Simulation summary

formula	space group	case	expt.	functional	remark	result
B20 cobalt monogermanide	P2$_1$3	-	-	DFT (r2SCAN)	without LO-TO splitting	maximum zone-center phonon frequency (no LO-TO splitting) 299 1/cm
IrSn2	Fm-3m	at 3 GPa	-	PW91	without LO-TO splitting	maximum zone-center phonon frequency (no LO-TO splitting) 150 1/cm
ZnCd$_2$MgO$_4$	P3m1	(11$\bar{2}$0) biaxial strain, ε = -1.5%	-	DFT-PBE	-	volume 14.4 Å³ per atom
Ti$_2$PbBaO$_6$	Pmm2	-	-	DFT-PBE	doubtful: it relaxed to a cell whose proportions differ from the given one's by over 8%	conduction-band effective mass 0.84 m₀
ZnCoPb$_2$Se$_4$	P4/mmm	-	-	DFT-PBEsol	-	electronic DOS in a window of about ±0.2 eV centered on the Fermi energy 0.590 states/eV per atom; spin polarization around the Fermi energy -71.57 %
Pd$_3$Pt$_3$GeSi$_2$	P$\bar{6}$2m	(0001) biaxial strain, ε = +1.2%	-	DFT-PBE	-	calculated E$_{gap}$ 0.00 eV
niobium oxydiiodide (NbOI$_2$)	C2	-2% axial strain in the [001] direction	unstrained NbOI2 (C2): highest zone-centre phonon 612 cm⁻¹ (Raman)	PBE+D3(BJ)	without LO-TO splitting	maximum zone-center phonon frequency (no LO-TO splitting) 429 1/cm
ScMn2AlC	P4/mmm	spins alternating (001) planes	-	DFT (LDA)	-	net spin moment 0.00 μB/atom
HfSSe	-	2D slab, +3.2% uniaxial strain along the shortest lattice vector	-	DFT-PBE	without LO-TO splitting	maximum zone-center phonon frequency (no LO-TO splitting) 294 1/cm
CuLaTe2	R-3m	-	-	DFT-PBEsol	-	formation energy per atom -0.75 eV/atom
AlGaInP$_3$	Cm	-	-	DFT (LDA)	doubtful: it includes the strain energy of another functional's geometry	formation energy per atom -0.40 eV/atom
boron nitride (BN)	-	2D slab	-	DFT-PBEsol	-	electron affinity (EA) 1.25 eV